{"compound": "SrV₄O₁₀", "space_group": "P-1, no. 2", "method": "SCAN+rVV10", "calculated maximum gap around the Fermi energy [eV]": 1.825, "calculated ε(lowest unoccupied) − ε(highest occupied) [eV]": 0.689}
{"compound": "Mg2AgF5", "space_group": "Cmcm", "system": "neutral F vacancy (site 1 of 3), 48-atom cell", "method": "HSEsol", "calculated maximum gap around the Fermi energy [eV]": 2.123, "calculated ε(lowest unoccupied) − ε(highest occupied) [eV]": 1.153, "cell spin magnetic moment [μ_B]": 1, "largest atomic spin magnetic moment [μ_B]": 0.177}
{"compound": "Y₂VO₅", "space_group": "C2/c, no. 15", "system": "niobium atom occupying a vanadium lattice site (Nb_{V}), 1 in 4", "method": "r²SCAN", "calculated maximum gap around the Fermi energy [eV]": 2.734, "calculated ε(lowest unoccupied) − ε(highest occupied) [eV]": 0.376}
{"compound": "lanthanum(III) phosphate (LaPO₄)", "space_group": "P2₁/c, no. 14", "system": "fluorine atom occupying an oxygen lattice site (FO) (site 2 of 4), 1 in 16", "method": "HSE06", "calculated maximum gap around the Fermi energy [eV]": 5.546, "calculated ε(lowest unoccupied) − ε(highest occupied) [eV]": 1.583, "cell spin magnetic moment [μ_B]": 1, "largest atomic spin magnetic moment [μ_B]": 0.217, "lab value": "undoped LaPO4 (P21/c): band gap = 8.7 eV"}
{"compound": "herzenbergite (stannous sulfide)", "system": "calcium atom occupying a tin lattice site (CaSn), 1 in 16", "method": "GW (G₀W₀@r2SCAN)", "calculated maximum gap around the Fermi energy [eV]": 1.344, "calculated ε(lowest unoccupied) − ε(highest occupied) [eV]": 1.344, "lab value": "undoped SnS (Pnma): band gap = 1.06 eV (single crystal, XPS and inverse photoemission)"}
{"compound": "CsAlC₂O₆", "space_group": "R-3, no. 148", "method": "revPBE0", "calculated maximum gap around the Fermi energy [eV]": 7.344, "calculated ε(lowest unoccupied) − ε(highest occupied) [eV]": 7.344}
{"compound": "Ba₂LaAg₅S₆", "space_group": "C2/m, no. 12", "method": "LAK", "calculated maximum gap around the Fermi energy [eV]": 1.846, "calculated ε(lowest unoccupied) − ε(highest occupied) [eV]": 1.846}
{"compound": "CuIn₅S₄Se₄", "space_group": "P-42m, no. 111", "system": "phosphorus atom occupying a selenium lattice site (PSe), 1 in 8", "method": "r2SCAN+rVV10", "calculated maximum gap around the Fermi energy [eV]": 0.915, "calculated ε(lowest unoccupied) − ε(highest occupied) [eV]": 0.000, "lab value": "CuIn5S4Se4 (phase not stated): band gap = 1.3 eV (film, spray-pyrolysed)"}
{"compound": "Ca2GeP2", "space_group": "Cmc21", "method": "r²SCAN", "calculated maximum gap around the Fermi energy [eV]": 0.384, "calculated ε(lowest unoccupied) − ε(highest occupied) [eV]": 0.384}
{"compound": "Ga₆AlAs₅Sb₂", "space_group": "R3m, no. 160", "method": "PBEsol0", "calculated maximum gap around the Fermi energy [eV]": 0.909, "calculated ε(lowest unoccupied) − ε(highest occupied) [eV]": 0.909}
{"compound": "Na₂LiTaS₄", "space_group": "P-42m, no. 111", "system": "neutral vacancy on the lithium sublattice (VLi), 32-atom cell", "method": "DD-r2SCANH", "calculated maximum gap around the Fermi energy [eV]": 4.250, "calculated ε(lowest unoccupied) − ε(highest occupied) [eV]": 0.000, "cell spin magnetic moment [μ_B]": 1, "largest atomic spin magnetic moment [μ_B]": 0.169}
{"compound": "Mg₃Zn₃S₄Se₂", "space_group": "Cm, no. 8", "method": "HSE06", "calculated maximum gap around the Fermi energy [eV]": 3.295, "calculated ε(lowest unoccupied) − ε(highest occupied) [eV]": 3.295}
{"compound": "Ga2Te5", "space_group": "I4/m", "system": "Ti substituting for Te (4-fold site), 1 in 40", "method": "revM11", "calculated maximum gap around the Fermi energy [eV]": 5.493, "calculated ε(lowest unoccupied) − ε(highest occupied) [eV]": 5.493, "cell spin magnetic moment [μ_B]": 2, "largest atomic spin magnetic moment [μ_B]": 1.682, "lab value": "Ga2Te5 (I4/m): smallest direct gap = 1.36 eV (film, optical absorption corrected for scattering)"}
{"compound": "Fr₂KNiF₆", "space_group": "I4/mmm, no. 139", "method": "r²SCAN", "calculated maximum gap around the Fermi energy [eV]": 0.955, "calculated ε(lowest unoccupied) − ε(highest occupied) [eV]": 0.707}
{"compound": "Ag₄InBi", "space_group": "F-43m, no. 216", "system": "aluminum atom occupying an indium lattice site (AlIn), 1 in 4", "method": "B1WC", "remark": "doubtful", "calculated maximum gap around the Fermi energy [eV]": 0.388, "calculated ε(lowest unoccupied) − ε(highest occupied) [eV]": 0.388}
{"compound": "InGa₂AlSb₄", "space_group": "I-42m, no. 121", "method": "LAK", "calculated maximum gap around the Fermi energy [eV]": 0.719, "calculated ε(lowest unoccupied) − ε(highest occupied) [eV]": 0.719}
{"compound": "La₂ScFeO₆", "space_group": "P-1, no. 2", "system": "neutral vacancy on the lanthanum sublattice (VLa), 30-atom cell", "method": "HSE06", "remark": "not the ground state; doubtful: the run may have ended in a false, metastable or unconverged electronic or spin state", "calculated maximum gap around the Fermi energy [eV]": 1.531, "calculated ε(lowest unoccupied) − ε(highest occupied) [eV]": 1.531, "cell spin magnetic moment [μ_B]": 10}
{"compound": "ZnAs2", "space_group": "P43212", "system": "Hg substituting for Zn, 1 in 16", "method": "DSH", "calculated maximum gap around the Fermi energy [eV]": 1.558, "calculated ε(lowest unoccupied) − ε(highest occupied) [eV]": 1.558, "lab value": "undoped ZnAs2 (monoclinic, P21/c): band gap = 1.05 eV (exciton optical spectroscopy)"}
{"compound": "ZrSi₂C₃", "space_group": "Pmm2, no. 25", "system": "neutral carbon antisite on the silicon site (CSi) (site 3 of 3), 24-atom cell", "method": "HSE06", "calculated maximum gap around the Fermi energy [eV]": 0.484, "calculated ε(lowest unoccupied) − ε(highest occupied) [eV]": 0.484}
{"compound": "SnGe₃O₈", "space_group": "C2/m, no. 12", "system": "neutral vacancy on the oxygen sublattice (VO) (site 2 of 3), 36-atom cell", "method": "HSE06", "calculated maximum gap around the Fermi energy [eV]": 2.892, "calculated ε(lowest unoccupied) − ε(highest occupied) [eV]": 2.892}
{"compound": "Al3PAsSb", "space_group": "P1", "system": "neutral P vacancy (site 1 of 2), 48-atom cell", "method": "HSE06", "calculated maximum gap around the Fermi energy [eV]": 0.577, "calculated ε(lowest unoccupied) − ε(highest occupied) [eV]": 0.577, "cell spin magnetic moment [μ_B]": 1, "largest atomic spin magnetic moment [μ_B]": 0.194}
{"compound": "Zn₆STe₅", "space_group": "Pm, no. 6", "system": "neutral sulfur antisite on the tellurium site (STe) (site 1 of 5), 24-atom cell", "method": "HSE06", "calculated maximum gap around the Fermi energy [eV]": 1.682, "calculated ε(lowest unoccupied) − ε(highest occupied) [eV]": 1.682}
{"compound": "Pb₃SSeTe", "space_group": "P2₁/m, no. 11", "method": "revTPSS", "calculated maximum gap around the Fermi energy [eV]": 0.937, "calculated ε(lowest unoccupied) − ε(highest occupied) [eV]": 0.937}
{"compound": "orthorhombic barium silicide", "space_group": "Pnma, no. 62", "system": "sodium atom occupying a silicon lattice site (NaSi) (site 2 of 3), 1 in 16", "method": "DD-r2SCANH", "calculated maximum gap around the Fermi energy [eV]": 0.413, "calculated ε(lowest unoccupied) − ε(highest occupied) [eV]": 0.413, "cell spin magnetic moment [μ_B]": 1, "largest atomic spin magnetic moment [μ_B]": 0.158, "lab value": "undoped BaSi2 (orthorhombic, BaSi2 type, Pnma): band gap = 1.3 eV (300 K, indirect; one of two listed values)"}
{"compound": "CdZn₃S₃Se", "space_group": "P3m1, no. 156", "method": "DD-r2SCANH", "calculated maximum gap around the Fermi energy [eV]": 2.309, "calculated ε(lowest unoccupied) − ε(highest occupied) [eV]": 2.309}
{"compound": "Te₄O₉", "space_group": "R-3, no. 148", "method": "HSE06+D3(BJ)", "calculated maximum gap around the Fermi energy [eV]": 3.573, "calculated ε(lowest unoccupied) − ε(highest occupied) [eV]": 3.573}
{"compound": "Zn₂SiO₅", "space_group": "Imm2, no. 44", "system": "boron atom occupying a silicon lattice site (BSi), 1 in 4", "method": "r2SCAN+D4", "calculated maximum gap around the Fermi energy [eV]": 3.064, "calculated ε(lowest unoccupied) − ε(highest occupied) [eV]": 0.000}
{"compound": "Hf₂TiSnS₈", "space_group": "P3m1, no. 156", "system": "neutral tin antisite on the hafnium site (SnHf) (site 2 of 2), 36-atom cell", "method": "r2SCAN+rVV10", "calculated maximum gap around the Fermi energy [eV]": 0.706, "calculated ε(lowest unoccupied) − ε(highest occupied) [eV]": 0.706}
{"compound": "chalcopyrite cadmium germanium diphosphide", "method": "CAM-B3LYP", "calculated maximum gap around the Fermi energy [eV]": 4.043, "calculated ε(lowest unoccupied) − ε(highest occupied) [eV]": 4.043, "lab value": "band gap = 1.8 eV (0 K)"}
{"compound": "BaLa₂FeS₅", "space_group": "I4/mcm, no. 140", "system": "aluminum atom occupying an iron lattice site (AlFe), 1 in 4", "method": "r²SCAN", "calculated maximum gap around the Fermi energy [eV]": 0.360, "calculated ε(lowest unoccupied) − ε(highest occupied) [eV]": 0.000}
{"compound": "Lu2SiO5", "space_group": "P21/c", "system": "Ge substituting for Si, 1 in 4", "method": "CAM-B3LYP", "calculated maximum gap around the Fermi energy [eV]": 9.153, "calculated ε(lowest unoccupied) − ε(highest occupied) [eV]": 9.153, "lab value": "undoped Lu2SiO5 (C2/c): optical gap = 6.6 eV (8 K)"}
{"compound": "CuSiO3", "space_group": "Pmma", "method": "r2SCAN+rVV10", "remark": "not the ground state", "calculated maximum gap around the Fermi energy [eV]": 1.368, "calculated ε(lowest unoccupied) − ε(highest occupied) [eV]": 1.363, "lab value": "CuSiO3 (dehydrated dioptase, R-3): band gap = 3.52 eV (powder, 300 K, UV-VIS reflectance)"}